DFT results

| compound | space group | system | functional | computed lowest direct bandgap [eV] | observed |
|---|---|---|---|---|---|
| B1 Ga1 P2 | P3m1 | +2% equibiaxial strain in (0001) | GGA-PBEsol | 0.808 | - |
| ordered Ga0.5Al0.5N | P4/mmm | - | DFT-LDA | 2.334 | - |
| B1 barium telluride | - | uniaxial strain ε = +1.5% along [001] | GW (G0W0@PBE) | 2.872 | - |
| C2 Si1 Ti1 | P-4m2 | - | rSCAN | 0.790 | - |
| rock-salt BaS | Fm-3m | - | GW (G0W0@PBE) | 3.707 | smallest direct gap 3.94 eV (NaCl structure, 2 K, at X) |
| aluminum antimonide | F-43m | uniaxial strain ε = -1.5% along [110] | HSEsol | 2.282 | unstrained AlSb (F-43m): smallest direct gap 2.22 eV (300 K, optical) |
| 2H-tin disulfide | - | - | r²SCAN+D3(BJ) | 2.253 | smallest direct gap 2.88 eV (CdI2 type, single crystal, forbidden direct transitions, optical absorption) |
| C | Fd-3m | +1.6% biaxial strain in the (001) plane, other dimensions held | revPBE | 5.269 | unstrained C (diamond, Fd-3m): smallest direct gap 7.4 eV (single crystal, 300 K, type IIa, optical) |
| NaSbF6 | Fm-3m | at 6 GPa | PBE0@PBE | 8.824 | - |
| B1 lead sulfide | - | - | GLLB-SC | 0.928 | smallest direct gap 0.41 eV (rocksalt, 300 K, direct) |
| Al1 As3 Ga2 | I-4m2 | uniaxial strain ε = +2.25% along [100] | PBE0 | 2.081 | - |
| zinc-blende ZnSe | - | +1% equibiaxial strain in (111) | HSEsol | 2.252 | unstrained ZnSe (zincblende, F-43m): band gap 2.67 eV |
| Al2 As3 In1 | P3m1 | constrained to the GaAl2As3 lattice | HSE06@PBE | 2.075 | - |
| NaCl-type sodium bromide | - | uniaxial strain ε = +2% along [001] | HSE06@PBE | 5.255 | unstrained NaBr (rock-salt, Fm-3m): band gap 7.5 eV (approximate) |
| zinc-blende AlAs | F-43m | +1.6% biaxial strain in the (111) plane, other dimensions held | HSE03 | 2.297 | unstrained AlAs (F-43m): smallest direct gap 3.0 eV (approximate) |
| antifluorite rubidium selenide | - | +1.2% equibiaxial strain in (001) | GW (G0W0@PBE) | 3.551 | - |
| zinc-blende boron nitride | - | uniaxial strain ε = -1% along [110] | PBE+D3(BJ) | 8.687 | BN (hexagonal layered, P63/mmc): smallest direct gap 6.36 eV (film, 300 K, photocurrent excitation spectroscopy) |
| fluorite CdF2 | Fm-3m | - | GW (G0W0@PBE) | 6.339 | smallest direct gap 8.7 eV |
| half-Heusler lithium zinc arsenide | - | - | PBEsol+D3 | 0.887 | band gap 1.5 eV (direct) |
| ordered CdS0.5Te0.5 | P-4m2 | +1.5% equibiaxial strain in (001) | GGA-PBE | 0.441 | - |
| K1 Li1 Se1 | P4/nmm | constrained to the KLiTe lattice | PBE0@PBE | 3.541 | - |
| Ga1 H1 Si1 Sr1 | P3m1 | +2% (0001) biaxial strain, out-of-plane dimension fixed | r²SCAN+D3(BJ) | 1.213 | - |
| rock-salt barium selenide | - | at p = 3 GPa | HSE06@PBE | 2.766 | BaSe (NaCl type, Fm-3m) at ambient pressure: smallest direct gap 3.66 eV (single crystal, 2 K, direct gap at X point) |
| 2H-aluminum nitride | - | -2.25% equibiaxial strain in (0001) | GW (G0W0@PBE) | 6.062 | unstrained AlN (2H, P63mc): band gap 6.2 eV (direct) |